Calculated properties

rhombohedral Cd4Zn3S6Se (R3m), (0001) plane strained biaxially by -0.5% by HSE06 => a 4.014 Å, lattice parameter c 70.31 Å, mass density 4.657 g/cc, average distance from each atom to its closest neighbor 2.442 Å, shortest bond length from Se to its first coordination sphere 2.456 Å, maximum first-shell Se–neighbour separation r_max 2.586 Å
trigonal Ti2W (P-3m1) by r2SCAN => a 4.486 Å, lattice parameter c 2.804 Å, mass density 9.500 g/cc, average distance from each atom to its closest neighbor 2.719 Å
cubic MgPtSn (F-43m) by r2SCAN => a 6.297 Å, mass density 8.995 g/cc, average distance from each atom to its closest neighbor 2.727 Å
B-type Y2O3, under uniaxial strain of +0.75% in the [100] direction by HSE06 => a 14.04 Å, cell length b 3.470 Å, lattice parameter c 8.585 Å, mass density 5.469 g/cc, average distance from each atom to its closest neighbor 2.230 Å, shortest bond length from Y to its first coordination sphere 2.191 Å; vs lab value: Y2O3 (C2/m): a = 13.892, b = 3.494, c = 8.614 Å (synchrotron powder XRD, on the paper's own axes); unstrained Y2O3 (monoclinic, C2/m): density = 5.41 g/cm³ (theoretical (X-ray) density)
orthorhombic LaTaO4 (Cmc21), (100) plane strained biaxially by -1.5% by HSE06 => a 3.970 Å, cell length b 14.58 Å, lattice parameter c 5.551 Å, mass density 7.938 g/cc, average distance from each atom to its closest neighbor 2.010 Å, shortest bond length from La to its first coordination sphere 2.361 Å; vs lab value: LaTaO4 (Cmc21): a = 3.946, b = 14.706, c = 5.664 Å (diffraction, on the paper's own axes)
tetragonal TiIr4Al5 (P4/mmm) by r2SCAN => a 2.957 Å, lattice parameter c 15.99 Å, mass density 11.30 g/cc, average distance from each atom to its closest neighbor 2.607 Å
hexagonal HgP2 (P63/mmc) by PBEsol => a 3.253 Å, lattice parameter c 13.55 Å, mass density 7.024 g/cc, average distance from each atom to its closest neighbor 2.584 Å
monoclinic ordered In0.25Ga0.25Al0.5Sb0.5As0.5 (Cm) by HSE06 => a 14.05 Å, cell length b 4.247 Å, lattice parameter c 7.407 Å, mass density 4.821 g/cc, average distance from each atom to its closest neighbor 2.546 Å, conventional unit-cell parameter β 100.0 °
tetragonal V2Pd3 (I4/mmm) by r2SCAN => a 2.699 Å, lattice parameter c 19.33 Å, mass density 9.931 g/cc, average distance from each atom to its closest neighbor 2.658 Å
A15 Ta3Au (Pm-3n) by r2SCAN => a 5.210 Å, mass density 17.37 g/cc, average distance from each atom to its closest neighbor 2.682 Å, shortest bond length from Au to its first coordination sphere 2.913 Å, maximum first-shell Au–neighbour separation r_max 2.913 Å; vs lab value: a = 5.224 Å (A15)
tetragonal TiMo7 (P4/mmm), (001) plane strained biaxially by -2% by r2SCAN => a 4.359 Å, lattice parameter c 6.397 Å, mass density 9.829 g/cc, average distance from each atom to its closest neighbor 2.701 Å, shortest bond length from Mo to its first coordination sphere 2.698 Å, maximum first-shell Mo–neighbour separation r_max 2.708 Å
orthorhombic ordered Ga0.2Al0.8Sb0.2As0.8 (Imm2), at p = 6 GPa by r2SCAN => a 3.986 Å, cell length b 19.93 Å, lattice parameter c 5.624 Å, mass density 4.454 g/cc, average distance from each atom to its closest neighbor 2.418 Å, mean distance between the antimony site and the 4 closest atoms 2.561 Å
trigonal Al3P2As (P3m1), at p = 1 GPa by r2SCAN => a 3.902 Å, lattice parameter c 9.559 Å, mass density 2.869 g/cc, average distance from each atom to its closest neighbor 2.373 Å, shortest bond length from As to its first coordination sphere 2.414 Å, maximum first-shell As–neighbour separation r_max 2.443 Å
CaZnGa2Al (I-4m2), +3% biaxial strain in the (001) plane by r2SCAN => a 4.284 Å, lattice parameter c 10.89 Å, mass density 4.517 g/cc, average distance from each atom to its closest neighbor 2.685 Å, shortest bond length from Zn to its first coordination sphere 2.609 Å, maximum first-shell Zn–neighbour separation r_max 2.609 Å
orthorhombic ordered Sn0.25Ge0.25Si0.5O2 (Cmmm) by r2SCAN => a 6.124 Å, cell length b 6.283 Å, lattice parameter c 5.728 Å, mass density 5.659 g/cc, average distance from each atom to its closest neighbor 1.819 Å
TlSe-type In0.5Ga0.5Te by r2SCAN => a 8.539 Å, lattice parameter c 6.785 Å, mass density 5.904 g/cc, average distance from each atom to its closest neighbor 2.837 Å
ThSi2-type YSi2 (I41/amd) by PBEsol => a 3.916 Å, lattice parameter c 14.64 Å, mass density 4.292 g/cc, average distance from each atom to its closest neighbor 2.562 Å; vs lab value: a = 4.04, c = 13.42 Å (alpha-ThSi2 type), density = 4.39 g/cm³ (tetragonal, theoretical density)
orthorhombic Ta3Rh5 (Cmmm), (001) plane strained biaxially by -1.6% by r2SCAN => a 7.441 Å, cell length b 7.990 Å, lattice parameter c 4.046 Å, mass density 14.60 g/cc, average distance from each atom to its closest neighbor 2.669 Å, shortest bond length from Rh to its first coordination sphere 2.640 Å
tetragonal Mn3AgN (P-4m2) by PBEsol => a 3.904 Å, lattice parameter c 3.786 Å, mass density 8.248 g/cc, average distance from each atom to its closest neighbor 2.073 Å
BaLaNi2As2 (P-3m1) by r2SCAN => a 4.147 Å, lattice parameter c 8.959 Å, mass density 6.764 g/cc, average distance from each atom to its closest neighbor 2.686 Å
monoclinic AlVO4 (C2/m) by HSE06 => a 11.61 Å, cell length b 3.590 Å, lattice parameter c 6.392 Å, mass density 3.715 g/cc, average distance from each atom to its closest neighbor 1.742 Å, conventional unit-cell parameter β 107.7 °
trigonal SnPb5Te6 (P-31m) by r2SCAN => a 7.853 Å, lattice parameter c 7.880 Å, mass density 7.578 g/cc, average distance from each atom to its closest neighbor 3.257 Å
Pd4Se3S5 (P3m1) by r²SCAN+D3(BJ) => a 7.258 Å, lattice parameter c 4.789 Å, mass density 6.255 g/cc, average distance from each atom to its closest neighbor 2.420 Å
cubic MnRuNiAl (F-43m) by PBEsol => a 5.834 Å, mass density 8.085 g/cc, average distance from each atom to its closest neighbor 2.526 Å
trigonal ordered In0.5Ga0.5As0.75Sb0.25 (P3m1), under uniaxial strain of -0.8% in the [1-100] direction by r2SCAN => a 4.206 Å, lattice parameter c 14.06 Å, mass density 5.483 g/cc, average distance from each atom to its closest neighbor 2.551 Å, shortest bond length from Sb to its first coordination sphere 2.731 Å, maximum first-shell Sb–neighbour separation r_max 2.819 Å
orthorhombic Ba2CuO3 (Immm) by r2SCAN => a 3.801 Å, cell length b 4.117 Å, lattice parameter c 13.05 Å, mass density 6.281 g/cc, average distance from each atom to its closest neighbor 2.195 Å, shortest bond length from O to its first coordination sphere 1.914 Å
tetragonal Pd5GaP (P4/mmm) by r2SCAN => a 3.898 Å, lattice parameter c 6.797 Å, mass density 10.18 g/cc, average distance from each atom to its closest neighbor 2.510 Å; vs lab value: a = 3.871, c = 6.735 Å (tetragonal)
tetragonal RuPb2 (I4/mcm) by r2SCAN => a 6.642 Å, lattice parameter c 5.931 Å, mass density 13.09 g/cc, average distance from each atom to its closest neighbor 2.886 Å, shortest bond length from Ru to its first coordination sphere 2.886 Å, maximum first-shell Ru–neighbour separation r_max 2.966 Å
rhombohedral CsNa2LaI6 (R3) by r2SCAN => a 8.337 Å, lattice parameter c 22.80 Å, mass density 3.918 g/cc, average distance from each atom to its closest neighbor 3.256 Å
monoclinic Pd3TeS3Se2 (Cm) by r2SCAN => a 11.81 Å, cell length b 3.726 Å, lattice parameter c 8.086 Å, mass density 6.559 g/cc, average distance from each atom to its closest neighbor 2.479 Å, conventional unit-cell parameter β 94.28 °
tetragonal Sr2MnO2Cl2 (I4/mmm), under uniaxial strain of +1.6% in the [001] direction by r2SCAN => a 4.144 Å, lattice parameter c 15.38 Å, mass density 4.190 g/cc, average distance from each atom to its closest neighbor 2.440 Å, shortest bond length from Mn to its first coordination sphere 2.072 Å, maximum first-shell Mn–neighbour separation r_max 2.072 Å; vs lab value: unstrained Sr2MnO2Cl2 (I4/mmm): a = 4.092, c = 14.938 Å (150 K, neutron powder diffraction)
anti-CdI2-type Ti2O (P-3m1) by r2SCAN => a 2.953 Å, lattice parameter c 4.810 Å, mass density 5.109 g/cc, average distance from each atom to its closest neighbor 2.139 Å, shortest bond length from Ti to its first coordination sphere 2.139 Å, maximum first-shell Ti–neighbour separation r_max 2.139 Å; vs lab value: a = 2.959 Å (anti-CdI2 type, 298 K), density = 5 g/cm³ (hexagonal, X-ray density)